According to vdW-DF, MnFeZn4 (#123) (ε_[100] = +0.8%, uniaxial) has an average DOS within approximately ±0.2 eV of the Fermi level of 0.546 states/eV per atom, a spin polarisation near the Fermi level of -28.89 % and a max. atomic spin moment ms of 3.083 μ_B.
According to r2SCAN+rVV10, Sn4O (#221) has an enthalpy of formation of -0.19 eV/atom.
At the PBEsol+D3(BJ) level, Hg2SnGeP4 (#82) shows an enthalpy of formation of 0.05 eV/atom.
According to r2SCAN meta-GGA, MgCd2HgS4 (#6) has a static relative permittivity of 10.1.
At the SOGGA level, TaNbAsP (#7) ((010) biaxial strain, ε∥ = +1.5%, ε⊥ = 0) (remark: without LO-TO splitting) shows a top zone-centre optical mode of 369 1/cm.
According to LAK, MgHfPt2 (#225) has a theoretical bandgap of 0.00 eV.
At the v2-sregTM level, Ba2CdS3 (#71) shows a theoretical bandgap of 2.09 eV.
At the HSE06 hybrid DFT level, Rh2CuAl2 (P3m1) shows a V/N of 14.8 A^3/atom.
At the PET-MAD-S 1.6 (machine-learned potential) level, Ti4GaAlN2 (#187) (remark: without LO-TO splitting) shows a top zone-centre optical mode of 589 1/cm.
According to r2SCAN meta-GGA, GeSi3 (#164) has a theoretical smallest direct gap of 1.000 eV.
At the r2SCAN meta-GGA level, InGa2N2As (#44) shows a longest As–X distance (X = first-shell neighbor) of 2.556 angstrom.
According to r2SCAN+D3(BJ), Hf2SnSe6 (R-3) has an enthalpy of formation of -1.13 eV/atom.
At the SevenNet-0+D3(BJ) (machine-learned potential) level, arsenic oxychloride (#129) shows a bulk modulus B0 of 39 GPa.
According to GGA-PBEsol, zinc-blende ZnS (ε_[001] = +2%, uniaxial) has a softest optical mode frequency at q = 0 (negative if unstable) of 276.7 1/cm, a mean high-frequency relative permittivity of 6.072, a static refractive index n(0) averaged over directions of 2.464 and a birefringence (ne − no) of 0.022. In experiments on unstrained ZnS (F-43m), the electronic permittivity is 5.13. In experiments on unstrained ZnS (cubic, F-43m), the refractive index is 2.4 (at 632 nm, 298 K). In experiments on unstrained ZnS (wurtzite, P63mc), the size of the birefringence is 0.02.
At the PET-OMAD-S (machine-learned potential) level, silver tantalate (#12) (-1.6% (010) biaxial strain) shows an energy relative to the unstrained structure of 4.086 meV/atom and an average in-plane stress (tensile positive) of -2.871 GPa.
According to HSE06 hybrid DFT, AlBSb2 (#115) has a softest optical mode frequency at q = 0 (negative if unstable) of 56.56 1/cm.
At the HSEsol level, YScSb (#129) shows a V/N of 24.8 A^3/atom.
According to r2SCAN meta-GGA, Y3O (#182) has an average DOS within approximately ±0.2 eV of the Fermi level of 1.204 states/eV per atom.
According to rVV10, Al4Se3S (Cm) (remark: without LO-TO splitting) has a top zone-centre optical mode of 449 1/cm.
According to rVV10, ruthenium diselenide (#12) (under +1.2% shear between [001] and [010]) (remark: without LO-TO splitting) has a top zone-centre optical mode of 298 1/cm.
At the GGA-PBEsol level, La2CoRh2Ni (#12) shows a mean Rh–neighbor distance (12 nearest neighbors) of 2.839 angstrom and a mean Co–neighbor distance (12 nearest neighbors) of 2.838 angstrom.
According to MACE-MPA-0 (machine-learned potential), MoV4 (#87) has a V/N of 13.9 A^3/atom.
At the optB88-vdW level, W2IrNi (Pmm2) shows an average DOS within approximately ±0.2 eV of the Fermi level of 0.672 states/eV per atom and a ⟨vF⟩ of 4.271 10⁵ m/s.
According to GGA-PBEsol, Be2Cd2STe3 (P-4m2) (remark: doubtful) has a mean high-frequency relative permittivity of 8.417 and a static refractive index n(0) averaged over directions of 2.901.